DFT results

MoBr3 [R-3c] by HSE06+D3 => calculated band gap 2.0 eV
Mn3Co2Ge5 [Pmmm] by r²SCAN => largest atomic moment 3.63 μB, magnetisation 0.00 T, size of the spin polarisation at Fermi level 0.00 %, lead of parallel spins over the best other order -38 meV per magnetic atom
Li3WO4(OH) [P1] by r²SCAN => volume 9 Å³ per atom
ZnV2O6 [Pbcn] by r²SCAN+rVV10 => bulk modulus 170 GPa; vs experiment: ZnV2O6 (monoclinic ambient phase, C2/m): bulk modulus = 129 GPa (300 K, high-pressure synchrotron powder XRD)
CuFeIn2O5 [P-6m2] by r²SCAN+U+rVV10 => bulk modulus 170 GPa
Ti3CrRu8GaGe3 [Pm-3m] by r²SCAN => magnetic moment 0.0 μB per atom
SrSc2IrO6 [P2_1/c] by r²SCAN => volume 12 Å³ per atom
CrRh3O6 [P2/c] by r²SCAN+U => density 7.55 g/cm³, energy above competing phases 4 meV/atom
CmPS3 [P2_1/c] by r²SCAN+rVV10 => calculated least direct gap 1.95 eV
CrMoN2 [P-1] by HSE06 => calculated band gap 0.6 eV
AcS2 [P4/mbm] by derived from DFT (r²SCAN) => band gap of the r2SCAN run from which G0W0 starts 1.05 eV
V4O9(OH) [Aem2] by r²SCAN+U => volume 12 Å³ per atom